Formula, Symmetry, System, Functional, Remark, Result, experiment
Cs2Zn2Cl3Br3, P-6m2, "+2.4% (10-10) biaxial strain, out-of-plane dimension fixed", PBEsol+D3(BJ), -, total energy per atom referenced to zero strain 4.917 meV atom⁻¹; average in-plane stress (σxx + σyy)/2 (tensile > 0) 1.145 GPa, -
SbSeI, Pnma, "+1% uniaxial strain along [100], other dimensions held", PBE+D3(BJ), doubtful, hole effective mass (harmonic mean over directions) 0.643 m0, -
EuNi2As2, I4/mmm, under biaxial strain of +0.8% in the (001) plane, GGA-PBE, -, strain perpendicular to the (001) plane -0.884 %, -
galena (PbS), Fm-3m, -, PET-MAD-S 1.6 (machine-learned potential), -, cell volume per atom 26.8 Å^3/atom, "volume = 25.91 Å³/atom (150 K, diffraction)"
C, Ia-3, -2.4% biaxial strain in the (110) plane, Tersoff (force field), -, cell volume per atom 5.2 Å^3/atom, "unstrained C (Fd-3m): volume = 5.67 Å³/atom (303 K, diffraction)"
HfNbN2, P-6m2, -, GGA-PBEsol, -, ρ 11.18 g/cm^3; average nearest-neighbor distance 2.232 Å; unit-cell parameter a 2.994 Å; cell length c 5.732 Å; average nearest-neighbor distance at the 6-coordinate Hf site 2.271 Å, -
wurtzite AlN, P63mc, "-2.4% biaxial strain in the (10-10) plane, other dimensions held", GGA-PBE, -, lowest optical phonon frequency at Γ (imaginary shown as negative) 234.2 cm-1; mean clamped-ion dielectric constant 4.473, unstrained AlN (P63mc): electronic permittivity = 4.6
LiLaHfTiO6, F-43m, -, GGA-PBE, doubtful, hole effective mass (harmonic mean over directions) 1.473 m0, -
Al3PAsSb, Cm, +1.5% biaxial strain in the (001) plane, PBE0, -, calculated lowest direct bandgap 2.221 eV, -
α-AlF3, R-3c, at a pressure of 2 GPa, PBE0@PBE, -, calculated lowest direct bandgap 11.01 eV, AlF3 (R-3c) at ambient pressure: band gap = 11.0 eV (approximate value)
ScLaBiFeO6, R3, +1.5% uniaxial strain along [0001], GGA-PBE, not the ground state, largest single-site spin moment (m_max) 3.932 Bohr magnetons, -
PbZrSe3, P4mm, -, GGA-PBE, -, ΔHf -0.85 eV/atom, -
LaInN2, P4/mmm, at 3 GPa, PBEsol+D3, -, cell volume per atom 15.1 Å^3/atom, -
orthorhombic SiSe2, Ibam, -, PET-MAD-S 1.6+D3(BJ) (machine-learned potential), -, cell volume per atom 28.1 Å^3/atom, volume = 28.25 Å³/atom (diffraction)
Be2AlN2Cl, P-6m2, -, GGA-PBE, -, ρ 3.124 g/cm^3; average nearest-neighbor distance 1.890 Å; unit-cell parameter a 2.885 Å; cell length c 7.996 Å; average nearest-neighbor distance at the 6-coordinate Al site 2.113 Å, -
ZnO, P63mc, -, GGA-PBE, -, hole effective mass (harmonic mean over directions) 0.378 m0; GH 41.28 GPa; isotropic Young's modulus in the Voigt–Reuss–Hill (VRH) scheme 111.9 GPa; elastic stiffness constant C11 188.4 GPa; elastic stiffness constant C12 111.1 GPa, "ZnO (hexagonal, P63mc): Young's modulus = 122 GPa (293 K, polycrystal average from single-crystal data); ZnO (wurtzite, P63mc): hole mass = 0.59 m_e, shear modulus = 44 GPa (ceramic)"